PET-OMAD-S (machine-learned potential) predicts that Hf2Ga2Al [Fdd2] has an enthalpy of formation of -0.53 eV atom⁻¹.

DFT (LDA) gives a (010) slab of monoclinic MgPb₃S₃Se [No. 8] (4.1 Å slab) an electron affinity (EA) of 3.13 eV.

PET-OMat-S (machine-learned potential) predicts that monoclinic BaGaGeSb₃ [No. 11] has an enthalpy of formation of -0.27 eV atom⁻¹.

hybrid DFT (HSE06) gives Pt substituting for Ni (6-fold site) in orthorhombic La₇Ni₁₆ [No. 42] (sublattice concentration 1/32) a density of states N(E) averaged over approximately EF ± 0.4 eV of 0.393 states/eV per atom.

MACE-MPA-0 (machine-learned potential) predicts that a (110) slab of tetragonal Ti₄CoAg [No. 123] (8.3 Å slab) has a surface energy σ of 1.69 J m-2.

MACE-MPA-0 (machine-learned potential) predicts that W substituting for Sn in rock-salt SnSe [Fm-3m] (1 in 16) has a substitution energy of 2.44 eV.

HISS gives a (010) slab of orthorhombic BaCaSn [No. 62] (7.9 Å slab) a calculated minimum direct energy gap of 0.420 eV.

hybrid DFT (HSE06) gives the (110) surface of TaNbCrRu [P4mm] (4.4 Å film) a density of states N(E) averaged over approximately EF ± 0.2 eV of 0.656 states/eV per atom, a spin polarization near EF of -57.25 % and a highest spin moment of any atom of 3.033 Bohr magnetons.

MS-PBEl gives monoclinic Y₈ZnAl₂ [No. 12] a density of states N(E) averaged over approximately EF ± 0.4 eV of 1.001 states/eV per atom.

DD-r²SCANH gives chalcopyrite CuBSe₂ a calculated largest spacing between adjacent energy levels near the Fermi level of 2.339 eV and a calculated HOMO-LUMO energy gap ΔEHL of 2.339 eV.

BEEF-vdW gives a (100) slab of tetragonal CaMnRuSi₂ [No. 119] (7.9 Å slab) (remark: doubtful: it includes the strain energy of another functional's geometry) a surface energy σ of 1.74 J m-2.

DFT (PBEsol) gives Sn substituting for Hf (13-fold site) in tetragonal Hf₅Te₄ [No. 87] (sublattice concentration 1/15) a density of states N(E) averaged over approximately EF ± 0.4 eV of 0.534 states/eV per atom.

rigid-ion Morse (force field) gives LiCrGe2O6 [C2/c] a volume of 11.6 A^3/atom. When LiCrGe2O6 (P21/c) is measured, the volume is 10.79 Å³/atom (295 K, diffraction).

HISS predicts that a (110) thin film of CdSiSb₂ (thickness t ≈ 9 Å (ordered-cell indices), As substitution at the outermost Sb sites) has a calculated minimum direct energy gap of 1.162 eV.

DFT (PBEsol) gives a (010) film of Co5NiGa6 (about 12 Å thick ({110} on the underlying cubic axes), with Rh for the outermost Co) an average nearest-neighbor distance of 2.456 Å, an out-of-plane distance between the outermost atoms of 10.86 Å and a nearest-neighbor distance between a substituted site and the rest of the film of 2.469 Å.

DFT (r2SCAN) predicts that a (100) slab of tetragonal Sr₂Ca₂Mg [No. 139] (4.2 Å slab) (remark: doubtful: it includes the strain energy of another functional's geometry) has a surface energy σ of 0.52 J m-2.

r²SCAN+D3(BJ)-ATM predicts that the (11-20) surface of Na2SrO2 [P-3m1] (7.5 Å film) has an IP of 3.66 eV.

DFT (r2SCAN) predicts that a (100) slab of orthorhombic Hf₂Zr₂CN [No. 65] (15.1 Å slab) has an E_vac − EF of 3.43 eV.

hybrid DFT (HSE06) predicts that a neutral Cu-on-Mg antisite in MgAu3Cu [C2/c] (30-atom cell, from the pure elements) (remark: doubtful: it includes the strain energy of another functional's geometry) has an E_form of 1.15 eV.

hybrid DFT (HSE06) gives orthorhombic Ni₇Li₅ [No. 25] a magnetic moment per atom of 0.38 Bohr magnetons per atom.

MS0 predicts that a (100) slab of orthorhombic Co₂Cu₅ [No. 71] (6.1 Å slab) has an E_vac − EF of 4.33 eV.

DFT (PBEsol) predicts that a two-dimensional (2D) nanosheet of AuCoF₆ has an electron affinity (EA) of 7.29 eV.

DFT (PBEsol) gives a (010) slab of orthorhombic SrMgH₄ [No. 36] (19.9 Å slab) an electron affinity (EA) of 2.27 eV.

DFT (r2SCAN) predicts that cubic NaBa₂O₆At [No. 225] has a calculated Eg of 1.60 eV.

WC predicts that Pb6Cd2TeSSe6 [I4mm] has a density of states N(E) averaged over approximately EF ± 0.4 eV of 0.082 states/eV per atom.

DFT (PBEsol) gives a neutral N interstitial in Ca2PtNi3 [R-3m] (24-atom cell, from the pure elements) an E_form of -0.64 eV.

HSE03 gives a (10-10) slab of trigonal Fe₇Co₂ [No. 164] (3.4 Å slab) a calculated Eg of 0.00 eV.

DFT (r2SCAN) predicts that a (110) slab of tetragonal BaCaZn [No. 129] (10.9 Å slab) has an E_vac − EF of 2.53 eV.

PET-OMat-S (machine-learned potential) gives Ca3Au6Si2Ge4 [Fmm2] a G_VRH of 16.07 GPa, a Hill Young's modulus EH of 44.98 GPa, a largest normal-mode wavenumber at the simulation cell's Brillouin-zone center of 343.4 1/cm, an energy of mixing ΔE_mix (reference states: CaAu₂Ge₂ and CaAu₂Si₂, both in space group I4/mmm) of -1.696 meV/atom, a VRH Poisson's ratio of 0.400 and a longitudinal acoustic velocity (polycrystalline average) of 3.299 km/s.

MVS gives tetragonal HfGaAl [No. 129] a density of states N(E) averaged over approximately EF ± 0.2 eV of 0.364 states/eV per atom.

hybrid DFT (HSE06) predicts that tetragonal ZnAl [No. 129] (remark: doubtful) has a density of states N(E) averaged over approximately EF ± 0.4 eV of 0.298 states/eV per atom.

hybrid DFT (HSE06) gives a neutral Co-on-Si antisite (next to 4 Co, 2 Ge, 4 Ru and 4 Si) in Ru3Co3Ge2Si4 [Amm2] (36-atom cell, from the pure elements) (remark: doubtful: it includes the strain energy of another functional's geometry) an E_form of -0.04 eV.